tetragonal Hf1 N4 Ti2 Zr1 (P4mm) by DFT (PBEsol) -> elastic constant C33 565.0 GPa, elastic constant C44 136.0 GPa, Poisson's ratio (Hill average) 0.242, longitudinal speed of sound in a polycrystal 7.785 km/s, transverse speed of sound in a polycrystal 4.542 km/s, elastic Debye temperature 683.2 K
In1 P1, (001)-plane biaxial strain: +1.5% by RPBE -> energy relative to the unstrained cell 2.828 meV/atom, mean in-plane stress, positive in tension 1.150 GPa
marcasite-type RuP2 (Pnnm) by PET-OMAD-S (machine-learned potential) -> shear modulus (Hill average) 115.7 GPa, Young's modulus (Hill average) 286.2 GPa, Poisson's ratio (Hill average) 0.237, longitudinal speed of sound in a polycrystal 7.291 km/s, transverse speed of sound in a polycrystal 4.279 km/s, elastic Debye temperature 582.0 K
ε-ZrH2 (I4/mmm), at 8 GPa by DFT (PBE) -> density of states within about 0.2 eV of the Fermi level 0.180 states/eV per atom, mean Fermi velocity 4.766 10⁵ m/s, Drude plasma energy (mean over directions) 3.821 eV, Drude plasma energy (in the basal plane) 3.777 eV, Drude plasma energy (along c) 3.908 eV, resistivity times mean free path, ρλ (mean over directions) 19.37 10⁻¹⁶ Ω m²
rock-salt ScN (Fm-3m), +0.75% biaxial strain in the (001) plane by PW91 -> volume 11.6 Å³/atom; vs observed: unstrained ScN (Fm-3m): volume = 10.94 Å³/atom (diffraction)
cubic C (Fd-3m), (001)-plane biaxial strain: +0.8% by DFT (PBEsol) -> density 3.514 g/cm³, mean distance to the nearest neighbour 1.545 Å, shortest distance from C to its first shell of neighbours 1.545 Å, longest distance from C to its first shell of neighbours 1.545 Å, strain normal to the (001) plane -0.211 %; vs observed: unstrained C (diamond, Fd-3m): density = 3.5 g/cm³ (300 K)
InB3P4 (P-4m2) by GFN1-xTB (tight binding) -> lowest optical phonon at the zone centre (negative if imaginary) -82.47 cm⁻¹
MgO (Fm-3m), +4.5% shear strain between [001] and [110] by PBE+D4 -> theoretical band gap 4.49 eV; vs observed: unstrained MgO (Fm-3m): band gap = 7.7 eV (direct, optical)
cubic AlP, (001)-plane biaxial strain: +1% by DFT (PBEsol) -> shear modulus (Hill average) 45.90 GPa, Young's modulus (Hill average) 116.4 GPa, energy relative to the unstrained cell 1.564 meV/atom, mean in-plane stress, positive in tension 1.222 GPa, Poisson's ratio (Hill average) 0.268
cubic ReO3, at 20 GPa by MACE-MPA-0 (machine-learned potential) -> lowest optical phonon at the zone centre (negative if imaginary) 247.9 cm⁻¹
Ti (P6/mmm), +1.5% shear strain between [11-20] and [0001] by DFT (r2SCAN) -> theoretical band gap 0.00 eV; vs observed: unstrained Ti (hexagonal): band gap = 0 eV (a metal, no gap)
zircon-type YVO4 by DFT (PBEsol) -> bulk modulus 138 GPa; vs observed: bulk modulus = 130 GPa (powder, high-pressure X-ray diffraction in nitrogen)
C15 HfZn2 (Fd-3m), -0.8% biaxial strain in the (001) plane by PET-OMat-S (machine-learned potential) -> energy relative to the unstrained cell 1.432 meV/atom, mean in-plane stress, positive in tension -1.754 GPa
rhombohedral As1 Ga2 P1 (R-3m) by vdW-DF -> density of states within about 0.2 eV of the Fermi level 0.550 states/eV per atom, mean Fermi velocity 7.386 10⁵ m/s
cubic Cs3 I4 Na1 (Pm-3m) by DFT (LDA) -> hole mass (harmonic mean over directions) 0.886 m_e, shear modulus (Hill average) 5.43 GPa, Young's modulus (Hill average) 14.42 GPa, highest zone-centre vibration of the computed cell 89.67 cm⁻¹, Poisson's ratio (Hill average) 0.327, longitudinal speed of sound in a polycrystal 2.308 km/s
B2 OsSi by optB88-vdW -> density of states within about 0.2 eV of the Fermi level 0.157 states/eV per atom, mean Fermi velocity 9.043 10⁵ m/s